* Lu₂Si₂O₇ (space group P4₁2₁2): HSE06 hybrid DFT theoretical widest gap in the density of states around EF 6.993 eV, theoretical energy gap between occupied and unoccupied states 6.993 eV; vs experiment: Lu2Si2O7 (C2/m): optical gap 7.15 eV (10 K, exciton peak in synchrotron VUV luminescence excitation)
* InAl4Sb5 (space group I-4m2): HSE06 hybrid DFT theoretical widest gap in the density of states around EF 1.638 eV, theoretical energy gap between occupied and unoccupied states 1.638 eV
* CaCr₂Se₄ (space group P2/m), vanadium replacing chromium (site 2 of 2), sublattice concentration 1/8: r2SCAN meta-GGA theoretical widest gap in the density of states around EF 0.328 eV, theoretical energy gap between occupied and unoccupied states 0.328 eV
* rhombohedral MoS₂: DFT (PBEsol) theoretical widest gap in the density of states around EF 0.886 eV, theoretical energy gap between occupied and unoccupied states 0.886 eV
* SrCaHf₂O₆ (space group Imm2), neutral Oᵢ, 30-atom supercell: HSE06 hybrid DFT theoretical widest gap in the density of states around EF 5.897 eV, theoretical energy gap between occupied and unoccupied states 5.897 eV
* ZrReS₄, neutral Re(Zr) in a sheet, 36-atom supercell: HSE06 hybrid DFT theoretical widest gap in the density of states around EF 0.307 eV, theoretical energy gap between occupied and unoccupied states 0.000 eV
* In₃GaAlSb₅ (space group Imm2), neutral Ga(Sb) (site 3 of 5), 30-atom supercell: HSE06 hybrid DFT theoretical widest gap in the density of states around EF 0.318 eV, theoretical energy gap between occupied and unoccupied states 0.000 eV
* ScSbO₄ (space group C2/c), neutral V(Sc), 24-atom supercell: HSE06 hybrid DFT theoretical widest gap in the density of states around EF 1.585 eV, theoretical energy gap between occupied and unoccupied states 0.193 eV, cell spin magnetic moment 3 μB, largest on-site spin moment 0.724 μB